1. K2CaC2O6 [R-3m], +4.5% uniaxial strain along [1-100]: PBEsol softest optical mode frequency at q = 0 (negative if unstable) 43.42 cm^-1, average ε<sub>∞</sub> 2.602, directionally averaged long-wavelength refractive index 1.613 [lab value: unstrained K2CaC2O6 (R-3m): refractive index = 1.453 (at 589 nm, along c)]
2. W<sub>2</sub>MoSi<sub>6</sub> [#21], +2.4% (100) biaxial strain, out-of-plane dimension fixed: PBE softest optical mode frequency at q = 0 (negative if unstable) 135.5 cm^-1
3. Sc<sub>2</sub>TaNbO<sub>8</sub> [#3]: PBEsol softest optical mode frequency at q = 0 (negative if unstable) 126.1 cm^-1
4. tetragonal BaO2 [I4/mmm], +1% biaxial strain in the (110) plane: PBE softest optical mode frequency at q = 0 (negative if unstable) 101.9 cm^-1, average ε<sub>∞</sub> 3.502, directionally averaged long-wavelength refractive index 1.871 [lab value: unstrained BaO2 (I4/mmm): refractive index = 1.85 (at 589 nm, greatest principal value)]
5. WO3 [P4/nmm], -4.5% biaxial strain in the (110) plane, other dimensions held: PBE softest optical mode frequency at q = 0 (negative if unstable) -294.3 cm^-1
6. HfPb<sub>5</sub>C<sub>3</sub>Ge<sub>3</sub> [#156]: PET-OMat-S (machine-learned potential) softest optical mode frequency at q = 0 (negative if unstable) -45.67 cm^-1
7. BiI<sub>3</sub>, 2D form: PW91 softest optical mode frequency at q = 0 (negative if unstable) 26.33 cm^-1
8. LuNbO<sub>4</sub> [#65]: PBE softest optical mode frequency at q = 0 (negative if unstable) -183.5 cm^-1
9. RbAgCl<sub>2</sub> [#164]: PBEsol softest optical mode frequency at q = 0 (negative if unstable) 53.54 cm^-1
10. SnSiGe<sub>2</sub> [#156], +3% (0001) biaxial strain, out-of-plane dimension fixed: LDA softest optical mode frequency at q = 0 (negative if unstable) 50.27 cm^-1
11. TiNbVN<sub>3</sub> [#44]: MACE-MPA-0 (machine-learned potential) softest optical mode frequency at q = 0 (negative if unstable) -32.50 cm^-1
12. CdZnS<sub>2</sub> [#115]: r²SCAN+D3(BJ)-ATM softest optical mode frequency at q = 0 (negative if unstable) 69.02 cm^-1